Calculated properties

According to DFT-LDA, GeSn₃O₈ (Pmmm) (remark: doubtful: it includes the strain energy of another functional's geometry) has an E_form of -1.8 eV per atom.

According to PET-OMAD-S (machine-learned potential), TaW2Mo (F-43m) has an E_form of -0.1 eV per atom.

At the r2SCAN+D3(BJ)-ATM level, Fr₂K₂OCl₂ (I4/mmm) shows an E_form of -1.8 eV per atom.

According to optB86b-vdW, Zr2Al (I4/mcm) (remark: doubtful: it includes the strain energy of another functional's geometry) has an E_form of -0.3 eV per atom.

According to MACE-MPA-0 (machine-learned potential), InCu3 (P-6m2) has an E_form of 0.2 eV per atom.

According to MACE-MPA-0 (machine-learned potential), Al₂GeO₅ (Cmcm) has an E_form of -2.6 eV per atom.

According to DFT (PBEsol), InGa₂P₂As (I4̄m2) has an E_form of -0.3 eV per atom.

According to LAK, Cs₂Mg₂Si₂O₇ (P3̄1m) has an E_form of -2.6 eV per atom.

According to DFT (PBEsol), calcium magnesium oxide (Ca₃MgO₄) (Cmmm) has an E_form of -2.9 eV per atom.

According to RPA@r2SCAN, L12 Cu₃Pt has an E_form of -0.2 eV per atom. Measurements on Cu3Pt (Pm-3m) find a formation enthalpy of -43.2 kJ/mol.

According to hybrid DFT (HSE06), Pb₄SeS₂Te (Pmmm) has an E_form of -0.5 eV per atom.

According to DFT (PBEsol), CuSiSbS (R3m) has an E_form of -0.2 eV per atom.

At the BLYP level, Sr₂Zn₃ intermetallic (Immm) (remark: doubtful: it includes the strain energy of another functional's geometry) shows an E_form of -0.3 eV per atom.

According to hybrid DFT (HSE06), MgCd₃In₂Bi₂ intermetallic (Fmmm) has an E_form of 0.0 eV per atom.

According to r2SCAN+D3(BJ), Na2CuAsS4 (I-42m) (remark: doubtful: it includes the strain energy of another functional's geometry) has an E_form of -0.7 eV per atom.

According to hybrid DFT (HSE06), HfZrC (P3m1) has an E_form of -0.7 eV per atom.

At the rev-vdW-DF2 level, Zr₄SiSn (I422) (remark: doubtful: it includes the strain energy of another functional's geometry) shows an E_form of -0.6 eV per atom.

According to DFT (r2SCAN), Mg₄ZnS₄Te (Imm2) has an E_form of -1.4 eV per atom.

According to DFT-LDA, titanium selenide (Ti₃Se) (R3̄c) has an E_form of -0.3 eV per atom.

According to r2SCAN-L, Ag₂ScPd₂ intermetallic (C2/m) has an E_form of -0.4 eV per atom.

According to DFT (r2SCAN), CaAg₂GeS₄ (I222) has an E_form of -0.8 eV per atom.

According to SevenNet-0 (machine-learned potential), Ba2ScAsO6 (Fm-3m) has an E_form of -2.6 eV per atom.

At the r2SCAN+D3(BJ) level, calcium cadmium oxide (CaCd₃O₄) (Pm3̄m) shows an E_form of -1.8 eV per atom.

According to DFT (PBEsol), PNO (P3₂) has an E_form of -1.2 eV per atom. Experiment gives PNO (alloy, I-42d) a formation enthalpy of -371.7 kJ/mol, or -1.284 eV/atom (298 K, high-temperature solution calorimetry in sodium molybdate melt).